First-principles data

1. Ti2V3Rh (R-3m), on the lattice of Hf2V3Rh: r²SCAN mean density of states in a window of roughly ±0.2 eV centred on E_F 0.572 states/eV per atom, G_H 60.52 GPa, Hill-averaged Young's modulus 156.8 GPa, C11 193.8 GPa, C12 80.75 GPa, C13 96.62 GPa
2. rhombohedral Ge6Si3C (R3m, no. 160), ε_biax = -1.2% in the (0001) plane: GGA-PBEsol mean density of states in a window of roughly ±0.2 eV centred on E_F 0.063 states/eV per atom, E_strained − E_unstrained 3.542 meV/atom, mean biaxial stress (tension positive) -2.414 GPa
3. monoclinic TaMo2Se6 (Cm, no. 8), ε_biax = -2.4% in the (001) plane: r2SCAN+D3(BJ) d_max from Se to its first coordination shell 2.562 angstrom, (001) out-of-plane strain 1.327 %
4. orthorhombic SnO2 (Ama2, no. 40): GGA-PBEsol optical absorption threshold at 10 per micron 2.913 eV, reflectance at 589 nm 10.79 %, n(589 nm) 1.978, absorption index k at 589 nm 0.000, n(193 nm) 1.648 [expt.: SnO2 (cassiterite, P42/mnm): refractive index = 1.9968 (at 589 nm, anisotropic crystal)]
5. BeMg2Se2Te (P3m1): HSE calculated smallest direct gap 3.157 eV, m_h* (harmonic average over directions) 0.404 m_0
6. tetragonal Sc2VAsO8 (I-4, no. 82): CHGNet 0.3.0 (machine-learned potential) bulk modulus 153 GPa
7. tetragonal MgSc2Ir (P4/mmm, no. 123): vdW-DF-C09 mean atomic volume 19.9 Å³ per atom
8. orthorhombic Ca4ZnCu5Ga2 (Amm2, no. 38): r²SCAN formation energy -0.26 eV atom⁻¹
9. NbCo2NiSi5 (P3m1): GGA-PBEsol mean atomic volume 13.4 Å³ per atom
10. cubic VRhTe (F-43m, no. 216): GGA-PBEsol mean density of states in a window of roughly ±0.2 eV centred on E_F 1.340 states/eV per atom, mean Fermi velocity ⟨v_F⟩ 1.704 10⁵ m/s, spin polarization near E_F 99.97 %, G_H 25.23 GPa, Hill-averaged Young's modulus 71.26 GPa, C11 161.3 GPa
11. tetragonal CO2 (P4_2/mnm, no. 136), under 1 GPa pressure: rVV10 (remark: without LO-TO splitting) highest Γ-point phonon frequency 2276 1/cm [expt.: CO2 (alpha-CO2 (cubic), Pa-3): highest zone-centre phonon = 2344 cm⁻¹ (film, 65 K, infrared transmission spectroscopy)]
12. trigonal NaInHfF6 (P312, no. 149): GGA-PBEsol G_H 7.63 GPa, Hill-averaged Young's modulus 20.61 GPa, C11 42.94 GPa, C12 27.26 GPa, C13 16.55 GPa
13. MgZn4SSe4 (R3m): r²SCAN cell parameter a 4.000 angstrom, length of lattice vector c 49.19 angstrom, crystallographic density D_x 4.633 g/cm^3, ⟨d_NN⟩ 2.428 angstrom
14. tetragonal Lu2PN2 (I4/mmm, no. 139): r²SCAN calculated band gap E_g 0.00 eV
15. rhombohedral Bi8Te3 (R-3m, no. 166), ε_biax = -0.5% in the (0001) plane: GGA-PBEsol E_strained − E_unstrained 0.374 meV/atom, mean biaxial stress (tension positive) -0.342 GPa
16. tetragonal Nb5W4Co (P4/mmm, no. 123): AM05 mean density of states in a window of roughly ±0.2 eV centred on E_F 0.746 states/eV per atom